First-principles data

When chalcopyrite LiInTe2 (space group I-42d) (on the r2SCAN+rVV10 structure) is calculated with HISS, the theoretical lowest direct bandgap is 2.62 eV. As measured, LiInTe2 (I-42d) has a band gap of 1.46 eV (chalcopyrite). When Y3Sc2Al3O12 (space group Ia-3d) (on the r2SCAN structure) is calculated with LAK, the theoretical lowest direct bandgap is 5.11 eV. Measurements on Y3Sc2Al3O12 (Ia-3d) find a band gap of 6.0 eV (garnet, 298 K). When Rb2Zn3(SeO3)4 (space group P21/c) is calculated with DFT-PBE, the theoretical lowest direct bandgap is 4.13 eV. When Na2ZnGe2Se6 (space group I4/mcm) is calculated with OFR2, the theoretical lowest direct bandgap is 1.52 eV. We ran HISS on Ba2InSbSe5 (space group Cmc2_1) (on the r2SCAN+rVV10 structure) and found that its theoretical lowest direct bandgap is 2.32 eV. When K3B6O10Br (space group R3m) is calculated with HSEsol, the theoretical lowest direct bandgap is 6.61 eV. When Bi4Ge3O12 (space group I-43d) is calculated with PBE+D3, the theoretical lowest direct bandgap is 3.62 eV. Measurements on Bi4Ge3O12 (I-43d) find a band gap of 4.1 eV (eulytite, 298 K, approximate). We ran SCAN on ZrSnS3 (space group Pnma) and found that its theoretical lowest direct bandgap is 1.23 eV. Measurements on ZrSnS3 (Pnma) find a band gap of 1.16 eV (powder, optical measurement).